Task: estimate the ωB97M-V//ωB97X-D3(BJ) result for gas-phase InHI2 fragmenting into InHI and atomic iodine (remark: not checked against measurements).
Answer: energy required to break the bond at T = 0 K 2.75 eV

Task: estimate the HSE06 (partly with r2SCAN force constants) + T-matrix and Boltzmann transport result for B incorporated on the P sublattice (BP) in gallium(III) phosphide (-2 charge state, 1 × 10²⁰ defects per cm³, excluding phonon scattering by free carriers) (remark: the same calculation in r2SCAN missed its lab check on dopants that give free carriers; the defect's scattering is probably a little low).
Answer: LTC at room temperature with the defect modelled solely by changes in interatomic force constants 84.4 W/m-K

Q: What does rev-vdW-DF2 give for MeSO3H adsorbed on Mo(110), with half a layer of O in threefold hollows (2×1) (intact molecule, surface coverage 0.89 nm^-2) (remark: at best metastable, as a reacted form is lower in r2SCAN+rVV10)?
A: The minimum O-Mo distance between adsorbate O and surface Mo is 2.24 angstrom.

Task: estimate the ωB97M-V/SMD//B3LYP-D4 result for the aqueous cleavage of the Si-O bond of Si(OH)2-O in the ring Si(OH)2O(Si(OH)2O)3 (a cluster model of SiO2) by acid hydrolysis with H3O⁺ (3 further explicit waters, etchant at 1 mol/L, associative path) (remark: this method missed its lab check; in ωB97M-V/SMD it lies below a neighboring minimum, so is no barrier from that side; probably too high, as the hydronium must stay beside the bond).
Answer: ΔG‡(TS1) vs. separated reactants (Si–O formation, 25 °C) 65.8 kJ mol⁻¹ and G(TS2) − G(separated reactants) for H transfer at 25 °C 77.9 kJ mol⁻¹

Q: What does RPBE give for a 3-atom Sb cluster on TiN(111) terminated by a complete NH layer at the positions of the next N layer (best structure from the search, no reaction with the substrate) (remark: the same calculation in r2SCAN+rVV10 missed its lab check; an idealized termination)?
A: The island binding energy per atom with respect to well-separated adatoms (> 0 if bound) is 1.59 eV, the energy cost of splitting off one atom as an isolated adatom is 2.08 eV and the per-atom atomisation energy of the adsorbed cluster into gas-phase atoms, leaving the clean slab is 1.73 eV.

Task: estimate the GGA-PBEsol result for NiCuSb2 (space group P-3m1).
Answer: cell parameter a 4.0439 angstrom and cell length c 5.0487 angstrom
Experiment gives it a = 4.057, c = 5.134 Å (300 K, synchrotron powder XRD).

Task: estimate the GGA-PBEsol result for B in fcc Ir at the Σ = 11 symmetric tilt boundary, GB plane (113), rotation axis [1-10] (one segregated atom for every 0.86 nm² of boundary) (remark: only its sign in r2SCAN was checked against measurements).
Answer: Rice-Wang change in work of separation per solute atom, solute at its most stable site on either fracture surface (negative if embrittling) -0.84 eV

Q: What does r2SCAN+rVV10 give for antipolar orthorhombic Pbca Hf0.5Zr0.5O2 with an iron cation fraction of 6.25% and a compensating oxygen-vacancy concentration of 1.56% of O sites (fully relaxed, single Hf15Zr15Fe2O63 SQS)?
A: The effective coordination number of oxygen is 3.4 and the mean bond length of oxygen atoms is 2.131 angstrom.

Task: estimate the rev-vdW-DF2 result for the reaction CH2NH* → CHNH* + H* on Si-terminated TiSi(210) (axes b < c < a) (remark: not checked against measurements).
Answer: reaction energy with each species adsorbed separately 0.13 eV

Task: estimate the r2SCAN with half a core hole result for an O atom (of a hydroxyl; neighbours In at 2.22 Å (which has 6 O), In at 2.26 Å (6 O), In at 2.60 Å (7 O); H at 0.975 Å; 0.97 Å from the defect) at interstitial H (charge +1; as a hydroxyl; nearest metals In at 2.6 Å, In at 2.7 Å, In at 2.8 Å, Ga at 2.9 Å and In at 3.5 Å) in amorphous indium gallium oxide with an atomic In:Ga ratio of 3:1 (convolved with a 1 eV broadening function, energies calibrated on the observed peak of ZnO) (remark: such values missed their lab check; a learned potential made the glass).
Answer: oxygen K-edge XAS onset (0.25 Mb cross-section threshold) 533.50 eV, O K-edge XAS centroid (528–548 eV) 539.58 eV, O K-edge XANES peak energy (peak 1 of 2) 535.6 eV and E_peak (O K-edge XAS, 2nd of 2 peaks) 539.6 eV

Task: estimate the PBE0-D3(BJ)//ωB97X-D3(BJ) result for the Mo(CO)5···SiF(OH)(OSiH3)2 precursor complex en route to MoH(OSiF(OSiH3)2)(CO)5 in the gas phase (singlet; second reactant: a molecular model of a silanol beside a fluoride; surface modeled: silica) (remark: not checked against measurements).
Answer: H(298 K) − ΣH(free reactants, 298 K) -85.7 kJ mol⁻¹

Q: What does ωB97M-V//PBE0-D3(BJ) give for the gas-phase reaction In(iPr)3 → InH(iPr)2 + propene (remark: not checked against measurements)?
A: The ΔH‡_298K for a single step is 138.8 kJ mol⁻¹, the G_TS − G_reactants at 298 K and 1 bar, single step is 147 kJ mol⁻¹, the G_TS − G_reactants at 500 K and 1 bar, single step is 152 kJ mol⁻¹ and the G_TS − G_reactants at 700 K and 1 bar, single step is 156 kJ mol⁻¹.

Q: What does transition-state theory on r2SCAN+rVV10 give for RuO4 adsorbed on methylated amorphous SiO2 with 2.8 Si-CH3/nm² and 1.4 OH/nm² (model of SiOCH) (1.45 nm² supercell, gas pressure 10 Pa) (remark: not checked against measurements; a lower, reacted state exists; one patch of a glass that a learned potential made; the slab may have a lower form)?
A: The log₁₀ of the equilibrium fractional surface coverage of the undissociated molecule at 250 °C, reactions excluded is -6.4.

Task: estimate the PBEsol ΔSCF on r2SCAN+rVV10 geometries result for a surface Mg atom (bonded to 5 O, and to Cl of the adsorbate; 0.3 Å above the adsorbate-free surface's top heavy atom) beside reacted SiMe3Cl (split into C3H9Si (on O) and Cl (on Mg)) on bare MgO(100) surface (θ = 0.71 nm⁻²) (remark: its lab check passed, but had no case like this; other products may be lower).
Answer: ΔBE(Mg 2p3/2) vs. the substrate peak 0.26 eV

Task: estimate the r2SCAN-D4/SMD//B3LYP-D4 result for aqueous-phase Ge–Si bond scission in the SiGe cluster model Ge(SiH3)(OH)2-SiH3 by HO2⁻ without O–O cleavage in the anion (3 additional explicit waters, etchant concentration 1 mol/L, associative mechanism, alternative to the lowest-energy path located) (remark: this method missed its lab check; rough, as a constrained structure stands in for a saddle; ωB97M-V's barriers for Ge and SiGe are far above those from measured etch rates).
Answer: largest free energy barrier at 25 °C measured from the reactants or any preceding minimum 79.1 kJ mol⁻¹

Q: What does transition-state theory on optB88-vdW//r2SCAN+rVV10 give for the reaction C4H12NSi* + H2 → C4H13NSi + H* at a full inhibitor layer of bis(dimethylamino)dimethylsilane (bound by SiMe2(NMe2)2 + H* → SiC4H12N* + C2H7N; 3.1 per nm²) on amorphous Ta2O5 with 4.7 OH per nm² (1.27 nm² cell, gas at 10 Pa) (remark: r2SCAN+rVV10 missed its lab check on layers' densities and losses; from a constrained structure, not a true saddle; one patch of a glass that a learned potential made; the slab has a lower form; with estimated vibrations)?
A: The log10 of the surface reaction rate constant relative to the adsorbed state, k in s⁻¹, T = 250 °C is -14.7.

Task: estimate the scalar-relativistic MP2 result for a free pair of neutral silver and hafnium atoms (most stable electronic state found, E = 0 for the dissociated atoms) (remark: not checked against measurements).
Answer: interatomic potential energy U(r) at r = 0.45 Å 5274.5 eV, interatomic potential energy U(r) at r = 0.9 Å 388.3 eV and interatomic potential energy U(r) at r = 1 Å 235.9 eV

Task: estimate the HSE06//r2SCAN+rVV10 result for the removal of one surface atom as GaF3(g) on amorphous InGaZnO4 with 7.7 oxygen atoms per nm² of its clean surface exchanged for fluorine at 2 F per O (1.16 nm^2 surface supercell) (remark: not checked against measurements; a rebuilt layer, which a real surface needn't reach; an upper bound; one patch of a glass that a learned potential made).
Answer: ΔE_rem (minimum over sites found, any ligands supplied by the surface) 2.69 eV

Q: What does r2SCAN meta-GGA give for O vacancy near the amorphous HfO2/amorphous In2O3 interface (0.7 Å into the amorphous HfO2 from interface 2, total charge 0, reaction: the O vacancy + H2 → 2 H on its cations) (remark: one path at one site in one model; the H2 is bound to the site; more than one step, with one saddle converged; not checked against measurements)?
A: The E_TS − E_FS is 0.97 eV.

Q: What does B2GP-PLYP-D3(BJ)//ωB97X-D3(BJ) give for the gas-phase dissociative electron attachment e⁻ + ZrCpF2 → ZrCpF⁻ + F (remark: not checked against measurements; a ground state's spin is unsure)?
A: The reaction threshold energy from thermochemistry at 0 K is 6.20 eV.

Q: What does r2SCAN meta-GGA give for an In atom (neighbours O at 2.14, 2.16, 2.18, 2.20 and 2.25 Å; nearest metal Ga at 2.96 Å; 2.13 Å from the defect) with the most spin in its sphere at an O vacancy (charge +1; the missing O was bonded to 1 In and 2 Ga; nearest metals Ga at 2.1 Å, In at 2.1 Å, Ga at 2.6 Å, Ga at 2.9 Å and Ga at 3.4 Å) in amorphous indium gallium oxide with an atomic In:Ga ratio of 1:5 (remark: a learned potential made the glass; it may ionize in a larger cell; this form is never the stable one in HSE06)?
A: The s-projected atomic spin population (PAW sphere) is 0.090 electrons, the p-orbital spin population in the atom's PAW sphere is 0.037 electrons and the d component of the site-projected spin magnetisation (PAW sphere) is 0.004 electrons.

Task: estimate the ωB97X-D3(BJ) result for the gas-phase oxidative addition Rh(Me-amd)(CO)2 + H2 → RhH2(Me-amd)(CO)2 (Me-amd: N,N'-dimethylacetamidinate).
Answer: H···H separation in the product (cleaved bond) 2.06 angstrom, MBO(H···H) in the product, broken bond 0.00, new Rh–H bond length in the product 1.56 angstrom, Mayer bond order between the newly bonded Rh and H atoms in the product 0.92 and Rh Hirshfeld charge (product) 0.29 e

Task: estimate the HSE06 hybrid DFT result for Mn incorporated on the Si sublattice (MnSi) in 4H-silicon carbide (space group P63mc, hexagonal) (4H polytype, charge -1, spin 2, on the quasi-cubic site of Si, about Cs symmetry, nucleus: Mn with 4 C at 2.01 to 2.04 Å, part of the defect and with the most spin) (remark: not checked against measurements).
Answer: manganese-55 quadrupolar coupling constant 91.2 MHz and η_Q 0.40

Task: estimate the HSE06 ΔSCF result for a Ge atom (bonded to 4 Si at 2.37 to 2.40 Å; 2.5 Å into the Si0.75Ge0.25 from the interface) in a stack of SiO2 on unstrained Si0.75Ge0.25(001) (remark: atoms' shifts narrowly missed their lab check; one small model of the interface; the alloy is an ordered stand-in).
Answer: Ge 2p core-electron binding energy shift (ΔCEBE), with the Si0.75Ge0.25 interior average set to zero -0.14 eV